Computed values

[PBEsol] MnSnTa2O8 [C2/m], +0.8% biaxial strain in the (100) plane: longest Sn–neighbour distance in the first coordination sphere = 2.081 angstrom, strain along the (100) plane normal = -0.749 %
[PBEsol] SnGe3 [P-3m1], +1.6% biaxial strain in the (0001) plane, other dimensions held: ⟨d_NN⟩ = 2.519 angstrom, distance from germanium to the closest atom in its first coordination shell = 2.472 angstrom, longest Ge–neighbour distance in the first coordination sphere = 2.619 angstrom
[PBE] Pt3PdSiGe3 [Pm], on the lattice of Pt3NiSiGe3: density of electronic states g(E) within roughly 0.2 eV on either side of the Fermi level = 0.243 states/eV per atom
[rev-vdW-DF2] Ge4S2SeTe [Pm], +2% biaxial strain in the (001) plane: calculated bandgap energy = 0.70 eV
[r2SCAN] Mg3In2O5F2 [I4/mmm]: harmonic average of the effective mass of holes over crystal directions = 0.758 mₑ
[PBEsol] Ti3Nb2VN6 [Amm2]: density of electronic states g(E) within roughly 0.4 eV on either side of the Fermi level = 0.460 states/eV per atom
[r2SCAN] tetragonal Sr2MgWO6, -1% biaxial strain in the (001) plane: V/N = 12.2 A^3/atom
[PBEsol] PtNi3Si4 [Pm], +1.5% biaxial strain in the (001) plane: V/N = 12.9 A^3/atom
[PBEsol] Hf2Ti3SiCN3 [Imm2], at 6 GPa: longest C–neighbour distance in the first coordination sphere = 2.239 angstrom, ΔV/V_0 = -3.911 %
[LDA] InS [P-6m2]: V/N = 25.0 A^3/atom; vs observed: InS (Pnnm): volume = 23.29 Å³/atom (diffraction)
[PBE] Fe2SnSi [P-6m2], at 3 GPa: V/N = 14.8 A^3/atom
[PBEsol] CdZn4S4Se [R3m]: calculated bandgap energy = 0.49 eV
[MACE-MPA-0 (machine-learned potential)] Mn2Fe3Co3 [Pmm2], +1.2% uniaxial strain along [100]: V/N = 11.0 A^3/atom
[MACE-MPA-0 (machine-learned potential)] K2La2Sb2O [Imm2]: minimum optical phonon frequency ω_min at the Γ point (imaginary modes negative) = 29.51 cm^-1
[PBEsol] Ge2SnN4 [Pm]: electron band mass = 0.19 mₑ
[PBE] ZrZn2Al [P4/mmm], on the lattice of ZrZn2Ga: θ_D from elastic constants = 426.1 K
[PBEsol] Cd2SSe [R3m], +2% biaxial strain in the (0001) plane: strain energy = 5.687 meV per atom, average in-plane stress (tensile positive) = 1.823 GPa
[PET-OMAD-S (machine-learned potential)] Ag3In3Sn2 [Pmm2]: V/N = 22.3 A^3/atom
[r2SCAN] PtPbCSn [P3m1], at 12 GPa: density of electronic states g(E) within roughly 0.2 eV on either side of the Fermi level = 0.400 states/eV per atom
[LDA] Ta2O5 [Cmmm], -0.8% biaxial strain in the (001) plane: V/N = 13.4 A^3/atom; vs observed: unstrained Ta2O5 (Pmmm): volume = 12.73 Å³/atom (diffraction)
[GW (G0W0@PBE)] cubic BAs: calculated bandgap energy = 1.77 eV; vs observed: band gap = 1.8 eV (approximate value)
[PET-OMat-S+D3(BJ) (machine-learned potential)] InGaSb2 [Pmc21]: minimum optical phonon frequency ω_min at the Γ point (imaginary modes negative) = 25.97 cm^-1
[rev-vdW-DF2] InAu3O2 [Pmma]: density of electronic states g(E) within roughly 0.4 eV on either side of the Fermi level = 0.195 states/eV per atom
[MACE-MPA-0 (machine-learned potential)] TaNb7N8 [P2/m]: V/N = 11.1 A^3/atom